Q: What does r²SCAN give for Rh2MnV [No. 123]?
A: The bulk modulus B_0 is 177 GPa.

Task: estimate the r2SCAN+U result for NiBa4SbO8 [No. 65].
Answer: bulk modulus B_0 102 GPa

Q: What does r2SCAN+rVV10 give for Sn2O3 [No. 12]?
A: The bulk modulus B_0 is 39 GPa.

Task: estimate the r²SCAN result for double perovskite GaNaK2F6.
Answer: bulk modulus B_0 53 GPa
When it is measured, the bulk modulus is 51.3 GPa.

Task: estimate the r2SCAN+rVV10 result for CaBa2S3 [No. 71].
Answer: bulk modulus B_0 50 GPa

Task: estimate the r²SCAN result for ZrWIr6 [P-6m2].
Answer: bulk modulus B_0 331 GPa

Task: estimate the r²SCAN result for Cu2O [No. 141].
Answer: bulk modulus B_0 96 GPa
Experimentally, Cu2O (cuprite, simple cubic, Pn-3m) has a bulk modulus of 112 GPa (quoted earlier experiment).

Task: estimate the r2SCAN+rVV10 result for C21H21OP [No. 146].
Answer: bulk modulus B_0 12 GPa